Calculated properties

DFT (r2SCAN) run on B1 yttrium monocarbide finished: calculated density = 5.093 g/cc, avg. NN distance rNN = 2.543 Å, lattice parameter a = 5.087 Å, shortest Y nearest-neighbor distance = 2.543 Å [experiment: a = 5.11 Å (NaCl type)]
PET-MAD-S 1.6 (machine-learned potential) run on CsTaF₃ (cesium tantalum fluoride) (P6₃/mmc) finished: bulk modulus K = 37 GPa
PET-OMAD-S (machine-learned potential) run on La₃BiSe₂ (lanthanum bismuth selenide) (P-3m1), biaxial ε∥ = +0.5%, (0001) plane finished: E(ε) − E(0) = 0.294 meV per atom, average in-plane normal stress (+ tensile, − compressive) = 0.272 GPa
DFT-LDA run on zirconium titanate (ZrTiO₄) (Pmmm), -1.2% [010] uniaxial strain finished: harmonic average of the effective mass of holes over crystal directions = 2.095 m₀
PET-MAD-S 1.6 (machine-learned potential) run on CsRb₂CdF₅ (cesium rubidium cadmium fluoride) (Immm) finished: average volume per atom = 20.8 Å³/atom
TM run on beta-molybdenum digermanide, +0.8% [110] uniaxial strain finished: average volume per atom = 14.9 Å³/atom [experiment: unstrained MoGe2 (Pnma): volume 15.65 Å³/atom (diffraction)]
DFT (PBEsol) run on SrYMg4Ir2 (Amm2) finished: average volume per atom = 22.0 Å³/atom
PBEsol+SOC run on intermetallic Co₇Au (Fm-3m), constrained to the Co₇Cu lattice finished: calculated band gap = 0.00 eV
DFT (PBEsol) run on intermetallic Ni₃Cd (Pmm2) finished: total magnetic moment per atom = 0.21 μB per atom
DFT (r2SCAN) run on Ga₄GeSb₂Te (Fmm2), I-42m ordering finished: average volume per atom = 27.7 Å³/atom
DFT (r2SCAN) run on intermetallic Ti₄NiRh (P4/mmm), biaxial ε∥ = -1%, (001) plane finished: E(ε) − E(0) = 2.678 meV per atom, average in-plane normal stress (+ tensile, − compressive) = -2.489 GPa
DFT (r2SCAN) run on BaAu (Pnma), +1.5% uniaxial strain along [010], other dimensions held finished: avg. NN distance rNN = 3.292 Å, minimum distance from Ba to its nearest neighbors = 3.421 Å, longest Ba–neighbour distance in the first coordination sphere = 3.456 Å
PBEsol+D3 run on BaSrCa₄P₂Bi₂ (P4mm), P4mm ordering, 0% unlike pairs (remark: doubtful: it includes the strain energy of another functional's geometry) finished: configurational energy (I4mm ordering taken as zero) = -3.422 meV per atom
hybrid DFT (HSE06) run on SnZnCu₂S₂Se₂ (C2) finished: calculated direct gap Eg,dir = 0.915 eV
DFT (PBEsol) run on V₂MoCrN₄ (vanadium molybdenum chromium nitride) (P-6m2) finished: average volume per atom = 8.6 Å³/atom
LAK run on BiScSrBaO₆ (R3) finished: ΔHf = -2.70 eV atom⁻¹
AM05 run on NbO (Pm-3m), +6.75% shear strain between [001] and [110] finished: near-Fermi-level density of states (DOS, window half-width ≈ 0.2 eV) = 0.408 states/eV per atom, E(ε) − E(0) = 19.62 meV per atom, shear component of the stress tensor = 7.423 GPa
DFT (r2SCAN) run on intermetallic FeRhIr₄ (Amm2) finished: near-Fermi-level density of states (DOS, window half-width ≈ 0.2 eV) = 1.025 states/eV per atom, spin polarization ratio near the Fermi energy = 14.02 %, maximum atom-resolved spin moment = 3.150 μB
AM05 run on intermetallic FeCoPt (P6₃/mmc) finished: calculated band gap = 0.00 eV
vdW-DF-C09 run on KAu2P (I-42d), -1.5% biaxial strain in the (001) plane finished: calculated direct gap Eg,dir = 0.827 eV
PET-OMat-S (machine-learned potential) run on Y₃GeN (Pm-3m) finished: average volume per atom = 21.0 Å³/atom
PET-OMat-S (machine-learned potential) run on tetragonal RuTa finished: average volume per atom = 16.0 Å³/atom [experiment: volume 15.96 Å³/atom (diffraction)]
DFT (r2SCAN) run on AgNi2AsO6 (R3), no spin finished: lattice parameter a = 4.991 Å, lattice constant c = 14.00 Å, calculated density = 6.533 g/cc, avg. NN distance rNN = 1.907 Å
DFT (PBEsol) run on MgK2SiSe4 (I-42m) finished: ΔHf = -0.87 eV atom⁻¹